First-principles data

When CuCl (F-43m) is measured, the volume is 19.90 Å³/atom (diffraction). DFT-PBEsol predicts that zinc-blende CuCl (space group F-43m) (started as zinc blende) has an atomic volume of 18.6 Å^3/atom. DFT-r2SCAN gives Ge1 O8 Ti1 Zr2 (space group No. 8) (-2.4% biaxial strain in the (010) plane) an atomic volume of 12.7 Å^3/atom. DFT-PBEsol predicts that Co1 Fe6 Ni2 Pd1 (space group No. 99) (+3% uniaxial strain along [100]) has an atomic volume of 11.5 Å^3/atom. MACE-MPA-0 (machine-learned potential) predicts that Bi2 O1 Si2 (space group No. 139) has an atomic volume of 32.2 Å^3/atom. DFT-PBEsol gives Ba1 Sb2 (space group No. 11) (+1.5% biaxial strain in the (001) plane) an atomic volume of 34.0 Å^3/atom. DFT-PBEsol gives ordered CdS₀.₂Se₀.₈ (space group No. 71) an atomic volume of 21.9 Å^3/atom. PET-OMat-S (machine-learned potential) gives Sb3InO4S2 (space group Amm2) (at 8 GPa) an atomic volume of 15.0 Å^3/atom. DFT-PBE gives F4 Mg1 Mn1 (space group No. 65) an atomic volume of 12.4 Å^3/atom.